PBEsol predicts that SnSi2O6 in C222 has a calculated band gap of 3.3 eV.
GW (G0W0 from PBE) gives ScGa2AlN4 in P-42m (at 4 GPa) a calculated band gap of 3.8 eV.
PBEsol predicts that ordered W0.5Mo0.5O3 in Cmmm (under 10 GPa) has a calculated band gap of 0.3 eV.
In the lab, SrSb2O6 (P-31m) shows a band gap of 5.0 eV (powder, optical). HSE06@PBE predicts that PbSb2O6-type strontium metaantimonate has a calculated band gap of 4.7 eV.
vdW-DF-cx predicts that WMoP2Br2 in P-6m2 (at 2 GPa) has a calculated band gap of 0.0 eV.
LDA gives ruthenium tetroxide in C2/c (uniaxial strain ε = -1.6% along [001]) a calculated band gap of 2.3 eV.
PBE gives BaCuF4 in Cmc2_1 a calculated band gap of 0.0 eV.
PBE gives WNb in P2_1/m a calculated band gap of 0.0 eV.